Calculated properties

Crystal & Space group & Case & Functional & Remark & Formation energy from the elements [eV/atom] & observed \\
\hline
FeCoB₂ & No. 26 & - & r2SCAN meta-GGA & doubtful: it includes the strain energy of another functional's geometry & -0.24 & - \\
TiO2 & P3121 & - & GGA-PBE & - & -2.98 & TiO2 (P42/mnm): formation enthalpy = -943.9 kJ/mol (298 K, CODATA review of thermochemical data) \\
Fe₃CoPt₄Mn₄ & No. 25 & - & GGA-PBEsol & doubtful: it includes the strain energy of another functional's geometry & 0.01 & - \\
Ta2Mo2S7Se & P3m1 & - & GGA-PBE & doubtful: it includes the strain energy of another functional's geometry & -0.96 & - \\
MgCo₂O₃ & No. 44 & - & GGA-PBE & not the ground state & -1.31 & - \\
β-Si₃N₄ & - & initial structure: P63/m & PBE+D3(BJ) & - & -1.22 & formation enthalpy = -828 kJ/mol, or -1.226 eV/atom (powder, 298.15 K, fluorine combustion calorimetry) \\
Pb5STe4 & I4/mmm & - & AM05 & - & -0.42 & - \\
FeCoPtNi & No. 47 & - & PW91 & doubtful: it includes the strain energy of another functional's geometry & -0.14 & - \\
GaAlPSb & Pmm2 & - & GGA-PBEsol & - & -0.23 & - \\
MgCd₂Sn₃O₆ & No. 99 & - & rev-vdW-DF2 & - & -1.31 & - \\
In₃P₂Sb & No. 156 & - & DFT-LDA & - & -0.13 & - \\
HfNbCSi & No. 160 & - & vdW-DF-cx & doubtful: it includes the strain energy of another functional's geometry & -0.64 & - \\
SnGePb8 & R3m & - & GGA-PBE & - & 0.25 & - \\
In4AlP5 & Cm & - & PBEsol+D3(BJ) & doubtful: it includes the strain energy of another functional's geometry & -0.20 & - \\
Ru₂Cu₃ & No. 166 & - & GGA-PBE & doubtful: it includes the strain energy of another functional's geometry & 0.14 & - \\
InGa₂AlSe₆ & No. 146 & - & GGA-PBEsol & - & -0.51 & - \\
PbSi₃C₂Ge₂ & No. 156 & - & r2SCAN meta-GGA & doubtful: it includes the strain energy of another functional's geometry & 0.23 & - \\
AlVGe₂ & No. 160 & - & GGA-PBEsol & - & 0.12 & - \\
HfN & No. 194 & optimized from the NiAs prototype & GGA-PBEsol & - & -1.61 & HfN (B1, Fm-3m): formation enthalpy = -88.2 kcal/mol (298 K) \\
TiTaWCo₉ & No. 99 & - & SevenNet-0 (machine-learned potential) & - & -0.19 & - \\
SnZn₂O₃ & No. 156 & - & optB86b-vdW & doubtful: it includes the strain energy of another functional's geometry & -1.38 & - \\
Ta₂TiIrO₈ & No. 44 & - & revTPSS & doubtful: it includes the strain energy of another functional's geometry & -2.29 & - \\
GeSi₂C₂Sn & No. 44 & - & GGA-PBE & doubtful: it includes the strain energy of another functional's geometry & 0.41 & - \\
Cd₆ZnSeTe₆ & No. 8 & - & WC & doubtful: it includes the strain energy of another functional's geometry & -0.40 & - \\
ScNaInHg & P4/nmm & - & PET-OMat-S (machine-learned potential) & - & -0.25 & - \\
K₂SnAs₂ & No. 72 & - & r2SCAN meta-GGA & - & -0.54 & - \\
PbBi2SnO6 & P4/mmm & - & DFT-LDA & doubtful: it includes the strain energy of another functional's geometry & -0.83 & - \\
Zr2N2O & Pnma & - & GGA-PBEsol & - & -2.23 & - \\
CuGaO₂ & No. 36 & - & r²SCAN+rVV10 & doubtful: it includes the strain energy of another functional's geometry & -1.23 & - \\
PbSi₂C₃ & No. 119 & - & GGA-PBEsol & - & 0.44 & - \\
SnMoSe₄ & No. 164 & - & r²SCAN+rVV10 & doubtful: it includes the strain energy of another functional's geometry & -0.33 & - \\
TiNiAl₂ & No. 139 & - & GGA-PBE & - & -0.32 & - \\